First-principles data

GGA-PBEsol gives AuCu3-type LuPt₃ (remark: without LO-TO splitting) a maximum zone-center phonon frequency (no LO-TO splitting) of 171 cm-1. r²SCAN predicts that wurtzite InN (at 1.5 GPa) (remark: doubtful: the gap is so narrow that the bands may be crossed or inverted) has a computed bandgap of 0.11 eV. In experiments on InN (P63mc) at ambient pressure, the band gap is 0.7 eV (300 K, direct). r²SCAN predicts that L12 YIn₃ has a density of states within about 0.2 eV of the Fermi energy of 0.421 states/eV per atom, a Fermi-surface average of v_F of 7.553 10⁵ m/s, an intraband plasma frequency ω_p (isotropic average) of 6.543 eV and a direction-averaged ρλ of 10.94 10⁻¹⁶ Ω m². GLLB-SC predicts that Al₂PSb in No. 115 (+2.4% uniaxial strain along [110]) has a computed minimum direct band gap of 1.257 eV. GGA-PBEsol gives LaNi₂B₂C in No. 139 a c-axis resistivity–mean free path product of 18.60 10⁻¹⁶ Ω m². GGA-PBEsol gives HfTi3N4 in P-6m2 a formation enthalpy of -1.79 eV atom⁻¹. GGA-PBEsol gives zinc-blende InP in No. 216 (+1% biaxial strain in the (111) plane) a reciprocal of the direction-averaged inverse hole effective mass of 0.100 m_0, a strain energy per atom of 2.142 meV atom⁻¹ and a mean in-plane stress (negative in compression) of 1.357 GPa. Measurements on unstrained InP (zincblende, F-43m) find a hole mass of 0.6 m_e. GGA-PBE predicts that bcc Nb has a density of states within about 0.4 eV of the Fermi energy of 1.401 states/eV per atom, an intraband plasma frequency ω_p (isotropic average) of 9.079 eV and a direction-averaged ρλ of 3.956 10⁻¹⁶ Ω m². In experiments on it, the plasma energy is 7.21 eV (from infrared Drude fit, optical) and the product of resistivity and mean free path is 3.72 10⁻¹⁶ Ω m² (the material constant of Mayadas et al.).